Simulation summary

## zinc-blende InP in F4̄3m, (111)-plane biaxial strain: +2%, cell clamped out of plane
HSE06@PBE results
calculated smallest direct gap: 0.993 eV
lab value: unstrained InP (cubic (-43m), F-43m): band gap 1.35 eV

## cubic CdF₂, lattice parameters set to HgF₂ values
DFT (PBEsol) results
calculated smallest direct gap: 3.174 eV
lab value: unstrained CdF2 (Fm-3m): smallest direct gap 8.4 eV

## cubic AsLiZn in F4̄3m, lattice parameters set to LiZnP values
GW (G0W0 from PBE) results
calculated smallest direct gap: 2.116 eV
lab value: unstrained AsLiZn (F-43m): band gap 1.51 eV

## matlockite-type CaClF, under biaxial strain of -3% in the (001) plane
DFT (PBEsol) results
calculated smallest direct gap: 5.471 eV

## InGaP2 in P3m1, +3.6% uniaxial strain along [0001], other dimensions held
PW91 results
calculated smallest direct gap: 0.208 eV
lab value: unstrained Ga0.5In0.5P (alloy, F-43m): band gap 1.9 eV (298 K, direct, random alloy (disordered Ga/In))

## tetragonal MgO₃Zn₂ in I4̄m2, uniaxial [001] strain of +1.5%
RPBE+D3 results
calculated smallest direct gap: 1.455 eV
lab value: MgO3Zn2 (alloy, P63mc): band gap 3.99 eV (film, optical transmission)

## tetragonal HgMgS₂ in P4̄m2, (001)-plane biaxial strain: +2%, cell clamped out of plane
HSE06@PBE results
calculated smallest direct gap: 2.017 eV

## trigonal AlBNP in P3m1, uniaxial [112̄0] strain of -0.5%
HSE06@PBE results
calculated smallest direct gap: 2.148 eV

## BeTe in F-43m, at 6 GPa
PBE0@PBE results
calculated smallest direct gap: 5.022 eV
lab value: BeTe (zinc blende, F-43m) at ambient pressure: smallest direct gap 4.1 eV (300 K, optical reflection)

## cubic AsB, under 7.5 GPa
revPBE results
calculated smallest direct gap: 3.396 eV
lab value: AsB (F-43m) at ambient pressure: smallest direct gap 4.12 eV (298 K, ellipsometry)

## trigonal CdPb₂S₃ in P3̄m1
DFT-LDA results
calculated smallest direct gap: 0.578 eV

## BeZn2S2Se in P3m1
DFT-LDA results
calculated smallest direct gap: 1.835 eV

## orthorhombic BN in Fmm2, under biaxial strain of -0.5% in the (010) plane
GW (G0W0 from PBEsol) results
calculated smallest direct gap: 6.300 eV
lab value: BN (hexagonal (layered), P63/mmc): smallest direct gap 6.42 eV (film, 300 K, photocurrent excitation spectroscopy)

## rhombohedral C₂HfSi in R3m
DFT-LDA results
calculated smallest direct gap: 1.212 eV

## cubic SeZn
DFT (PBEsol) results
calculated smallest direct gap: 1.241 eV
lab value: band gap 2.7 eV (bulk)

## cubic BaCl₂
HSE06@PBE results
calculated smallest direct gap: 6.942 eV

## rhombohedral AgCNO in R3m
GLLB-SC results
calculated smallest direct gap: 3.882 eV

## tetragonal HgK₂O₂ in I4/mmm
HSE06@PBE results
calculated smallest direct gap: 3.740 eV

## hexagonal CuPSr in P6₃/mmc, lattice parameters set to CaCuP values
r2SCAN meta-GGA results
remark: doubtful: the gap is so narrow that the bands may be crossed or inverted
calculated smallest direct gap: 0.937 eV

## 6H-CSi in P6₃mc, (112̄0)-plane biaxial strain: +2.4%, cell clamped out of plane
r2SCAN+D4 results
calculated smallest direct gap: 3.432 eV
lab value: unstrained CSi (3C, F-43m): smallest direct gap 6.0 eV (298 K)

## MgZnSe2 in R-3m, +2% biaxial strain in the (0001) plane, other dimensions held
DFT (PBE) results
calculated smallest direct gap: 0.513 eV

## 2H-SnS2 in P-3m1, -1.5% uniaxial strain along [1-100]
LDA+SOC results
calculated smallest direct gap: 1.637 eV
lab value: unstrained SnS2 (CdI2 type, P-3m1): smallest direct gap 2.88 eV (single crystal, forbidden direct transitions, optical absorption)

## β-cristobalite O₂Si in I4̄2d, uniaxial [001] strain of -2%
PBE0@PBE results
calculated smallest direct gap: 8.437 eV
lab value: unstrained O2Si (P42/mnm): optical gap 8.75 eV (single crystal, 290 K, optical absorption threshold)

## InAlN2 in R3m, -1.6% biaxial strain in the (0001) plane
HSE06@PBE results
calculated smallest direct gap: 1.888 eV
lab value: Al0.5In0.5N (alloy, wurtzite, P63mc): optical gap 2.56 eV (film, sputtered on sapphire, degenerate n-type 10^20-10^21 cm-3, Burstein-Moss shifted)